According to LAK, magnetite (Fe3O4) (remark: the same as without the splitting, since it is a metal in LAK) has a frequency of the highest optical mode at Γ with LO–TO splitting of 657 cm-1.
According to SCAN, B2 AgMg has a volume of 18 A^3/atom. Experiment gives it a volume of 17.64 Å³/atom (diffraction).
According to r²SCAN0, Sc3CrO6 (space group R-3) has a computed band gap Eg of 6.5 eV.
At the r2SCAN meta-GGA level, InKS2 (space group No. 15) shows a cell parameter a of 11.089 Å, a b of 11.087 Å, a c of 15.086 Å and a lattice parameter β of 100.65 °.
According to BEEF-vdW, KSb (space group No. 14) has a volume of 41 A^3/atom. In the lab, it shows a volume of 37.95 Å³/atom (diffraction).
According to LAK, MnB4 (space group P21/c) has an elastic stiffness coefficient c33 of 535 GPa, an elastic stiffness coefficient c44 of 257 GPa and an elastic stiffness coefficient c66 of 244 GPa.
According to r²SCAN+D4, Sr-åkermanite (MgO7Si2Sr2) (space group No. 113) has a computed direct band gap of 5.58 eV.
According to BEEF-vdW, CeSi (space group No. 62) has a Ce spin magnetic moment ms of 0.97 μB.